Ag2 Li4 Pb1 Si1 [R-3m, no. 166]; r²SCAN+rVV10; average volume per atom 16 Å^3/atom
double perovskite barium indium tantalate; DFT-r2SCAN; average volume per atom 14 Å^3/atom
LiNbSi2O7·3H2O [P1]; DFT-r2SCAN; average volume per atom 10 Å^3/atom
Ba2YTaO6 [Fm-3m]; DFT-HSE06; average volume per atom 15 Å^3/atom
H6 Lu1 Sr1 Tc1 [R3m, no. 160]; DFT-r2SCAN; average volume per atom 11 Å^3/atom
Os1 Pt4 Si1 Ta1 [P4/mmm, no. 123]; DFT-r2SCAN; average volume per atom 15 Å^3/atom
DyTl3 [P4/mmm]; DFT-r2SCAN; average volume per atom 28 Å^3/atom
Hg2TaOF5 [P-1]; r²SCAN+D4; average volume per atom 17 Å^3/atom
Bi2 Cl2 O4 Zr1 [P4/mmm, no. 123]; r²SCAN+rVV10; average volume per atom 18 Å^3/atom
potassium thioantimonate [Cmc21, no. 36]; r²SCAN+rVV10; average volume per atom 28 Å^3/atom [measured: volume 29.12 Å³/atom (diffraction)]
Br4 Cl1 La1 O4 [P1, no. 1]; r²SCAN+rVV10; average volume per atom 21 Å^3/atom
Bi1 Br1 I2 [Immm, no. 71]; r²SCAN+rVV10; average volume per atom 40 Å^3/atom